According to DFT-PBEsol, CsMgBr3 in P6_3/mmc, #194 has a ΔEf of -1.81 eV atom⁻¹.

At the PET-OMat-S (machine-learned potential) level, Zn2SnGeN4 in Pc, #7 shows a ΔEf of -0.11 eV atom⁻¹.

According to DFT-PBE, FeO in P4_2/mmc, #131 (remark: not the ground state) has a ΔEf of -0.91 eV atom⁻¹. In experiments on FeO (Fm-3m), the formation enthalpy is -272 kJ/mol (powder, tabulated thermochemical value).

According to r2SCAN+D3(BJ), InBNP in P-6m2, #187 has a volume of 17.3 A^3/atom.

At the WC level, ε-FeSi in P2_13, #198 (+1.6% biaxial strain in the (001) plane, other dimensions held) (remark: doubtful: the gap is so narrow that the bands may be crossed or inverted) shows a calculated Eg^dir of 0.156 eV. In experiments on unstrained FeSi (cubic FeSi (B20), P213), the smallest direct gap is 0.07 eV (single crystal, 7 K, spectroscopic ellipsometry).

At the DFT-r2SCAN level, NbCo2Ru in P4/mmm, #123 shows a ΔEf of -0.05 eV atom⁻¹.

According to SevenNet-0 (machine-learned potential), ZrSnGe2O8 in Cmmm, #65 (remark: without LO-TO splitting) has a highest phonon wavenumber at q = 0 (without LO–TO splitting) of 770 cm^-1.

At the PBEsol+SOC level, Zn2SbI in P-6m2 (at 0.5 GPa) shows a volume of 24.2 A^3/atom.

At the DFT-PBEsol level, Ta2Nb3N5 in P-6m2 (remark: doubtful) shows a near-Fermi-level density of states (DOS, window half-width ≈ 0.2 eV) of 0.072 states/eV per atom.

According to MACE-MPA-0 (machine-learned potential), Pb2ZrNbO6 in Fm-3m, #225 has a lowest optical phonon frequency at Γ (imaginary shown as negative) of -132.6 cm^-1.

According to DFT-PBE, α-MoSi2 (-2% biaxial strain in the (110) plane) has a (110) out-of-plane strain of 0.702 %.

At the PET-MAD-S 1.6 (machine-learned potential) level, W2Se3Te in P-3m1, #164 (remark: doubtful: it includes the strain energy of another functional's geometry) shows an energy relative to the P3m1 ordering with 6% unlike pairs of 1.858 meV atom⁻¹.

At the DFT-PBE level, Pb2SiO4 in I4/mmm shows a CBM effective mass of 0.33 m_0.

According to DFT (LDA), a free-standing 2D crystal of ZrS2 (+2% uniaxial strain along a shortest lattice vector) has a calculated energy gap of 0.98 eV.

At the SevenNet-l3i5+D3(BJ) (machine-learned potential) level, In4Ga3As7 in R3m, #160 shows a lowest optical phonon frequency at Γ (imaginary shown as negative) of 25.12 cm^-1.

At the DFT-PBE level, cubic GaAs (+1.5% biaxial strain in the (001) plane) shows a volume of 24.3 A^3/atom. In the lab, unstrained GaAs (F-43m) shows a volume of 22.59 Å³/atom (diffraction).

At the PBE+U level, PbMn3SnO9 in Cc shows an a-axis lattice constant of 7.839 Å, a unit cell dimension b of 16.62 Å, a lattice parameter c of 6.918 Å and a β angle of the conventional unit cell of 121.6 degrees.

According to DFT-PBEsol, Sn2Si3CGe4 in R3m, #160 (at 4 GPa) has an a-axis lattice constant of 3.842 Å, a lattice parameter c of 48.30 Å, a ρ of 5.037 g/cm³, a mean nearest-neighbour (NN) spacing of 2.335 Å, a shortest Si–X distance (X in the first shell) of 2.256 Å and a first-shell Si bond distance (max.) of 2.368 Å.

According to HSE06@PBE, low quartz (SiO2) has a calculated energy gap of 7.53 eV. In the lab, it shows a band gap of 9.0 eV (quartz, approximate).

At the DFT-PBEsol level, In2Ga2P3As in Pm, #6 (on the lattice of In2Al2P3As) (remark: doubtful: the gap is so narrow that the bands may be inverted) shows an orientationally averaged effective hole mass (harmonic average) of 0.094 m_0.

At the DFT-PBE level, WAl in Imma, #74 shows a volume of 15.5 A^3/atom.

According to MACE-MPA-0 (machine-learned potential), Sn2CdZnO4 in Pm (remark: without LO-TO splitting) has a highest phonon wavenumber at q = 0 (without LO–TO splitting) of 455 cm^-1.

According to MACE-MPA-0 (machine-learned potential), Al2PAs in R3m, #160 (-0.5% uniaxial strain along [0001]) has an elastic strain energy of 0.228 meV atom⁻¹ and a tension-positive uniaxial stress of -0.666 GPa.

According to DFT-PBEsol, MnWSb2 in P-3m1, #164 (at 6 GPa) has a total magnetic moment per atom of 0.55 μ_B/atom.

According to DFT-PBEsol, Pd2Ni2GeSi3 in Pm, #6 (+1% biaxial strain in the (001) plane, other dimensions held) has a mean nearest-neighbour (NN) spacing of 2.357 Å, a shortest Ge–X distance (X in the first shell) of 2.343 Å and a first-shell Ge bond distance (max.) of 2.542 Å.

At the DFT (LDA) level, LaIrSi3 in I4mm, #107 shows a near-Fermi-level density of states (DOS, window half-width ≈ 0.2 eV) of 0.312 states/eV per atom.

At the DFT-PBEsol level, a free-standing 2D crystal of MoSSe (remark: doubtful) shows an ionisation energy of 5.45 eV.

At the PBE+D3(BJ) level, W2MoVS8 in Pmm2, #25 (+2% uniaxial strain along [001]) shows a volume of 17.3 A^3/atom.

At the DFT-PBE level, SnLa2TiO6 in R-3, #148 shows a calculated Eg^dir of 1.382 eV.

According to DFT-PBE, TiMoN in Imma has a calculated energy gap of 0.00 eV.

At the optB88-vdW level, HfGeSi in Fdd2, #43 (at 1.5 GPa) shows a volume of 17.2 A^3/atom.

According to DFT-HSE06, CdZnS2 in P3m1, #156 has a calculated energy gap of 2.52 eV.